DFT results

Compound  Symmetry  Case  Method  Result  observed
BH2N  Pmma  -  r2SCAN+rVV10  modulus of rigidity 21 GPa; Young's modulus (Y) 53 GPa  -
tin diselenide  R-3m  carriers: electrons  PBEsol, with HSE06's band energies  electron mobility μ_e along the most favorable axis, from full electron–phonon matrix elements 150 cm2/V·s; electron mobility perpendicular to the c axis 150 cm2/V·s; product of the electron mobility and the 3/2 power of the relative DOS effective mass 87 cm2/V·s; electron transport lifetime τ_tr 26 fs; magnitude of the thermoelectric power α for electron doping of 10¹⁸ cm⁻³ within that model 420 uV/K; n-type density-of-states effective mass from HSE06 bands 0.74 m0  -
lithium chromium fluoride (Li3CrF6)  P2_1/c  -  r2SCAN+U  ρ 3.28 g/cm3; signed distance to the hull of all other phases (positive above) 41 meV atom⁻¹  -
KNaGa2Bi2Sb6  Pmn21  (001) surface  r2SCAN+rVV10  γ_surf 0.48 J/m²  -
YCuTe2  P3m1  -  HSE06 hybrid DFT  calculated direct band gap 2.20 eV; calculated band gap including spin-orbit coupling 1.02 eV; ρ 5.94 g/cm3; signed distance to the hull of all other phases (positive above) 19 meV atom⁻¹  YCuTe2 (low-temperature trigonal, P-3m1): band gap 0.6 eV (ceramic)
titanium tin fluoride (TiSnF6)  C2  -  GGA-PBEsol  cell volume per atom 15.3 Å³/atom  -
Mn4GeSi3  P21  -  r2SCAN meta-GGA  K_0 167 GPa  -
FER-type zeolite silica  Immm  -  a fit to the RPA's screening (on r2SCAN's bands)  range-separation parameter 1.25 Å⁻¹  -
iron cobalt germanide (Fe3CoGe4)  R3  -  r2SCAN meta-GGA  cell volume per atom 12.7 Å³/atom  -
rubidium niobium selenide (RbNbSe3)  P2_12_12_1  -  r2SCAN+rVV10  E_f -1.09 eV per atom  -
C4CaSi4  R-3m  -  r2SCAN meta-GGA  cell volume per atom 11.6 Å³/atom  -
magnesium beryllium telluride (MgBe3Te4)  Pm  -  r2SCAN+rVV10  E_f -0.56 eV per atom  -